compound & symmetry & case & functional & remark & result & lab value \\
\hline
triclinic C14H16Cl2N2O6 & #2 & ε_biax = -1.2% in the (100) plane & r2SCAN+D3(BJ) & doubtful & mean electron mass 8.80 m_e & - \\
orthorhombic Y4As3Bi & #65 & fixed Y4Sb3Bi cell & DFT-r2SCAN & - & density of states within about 0.2 eV of the Fermi level 0.069 states/eV per atom & - \\
orthorhombic C6H10N2O4 & #72 & at p = 1.5 GPa & r2SCAN+D3(BJ) & - & volume 7.4 Å³/atom & C6H10N2O4 (Ibam) at ambient pressure: volume 8.17 Å³/atom (293 K, diffraction) \\
Fe3Ir5CoNi & Pm & - & PET-OMat-S (machine-learned potential) & - & volume 12.9 Å³/atom & - \\
monoclinic Cu-In-Bi compound Cu4In3Bi & #15 & - & DFT-PBEsol & - & energy of formation 0.05 eV/atom & - \\
triclinic C20H13Br2N & #2 & - & r2SCAN+D3(BJ) & doubtful & mean electron mass 5.35 m_e & - \\
hexagonal Co-Pt-Fe compound CoPtFe6 & #187 & - & PET-OMat-S (machine-learned potential) & not the ground state & lowest optical phonon at the zone centre (negative if imaginary) 101.1 cm⁻¹ & - \\
monoclinic tin germanide (Sn3Ge2) & #8 & applied [100]–[010] shear of +3.6% & PET-MAD-S 1.6 (machine-learned potential) & - & energy relative to the unstrained cell 1.697 meV/atom; shear stress 0.610 GPa & - \\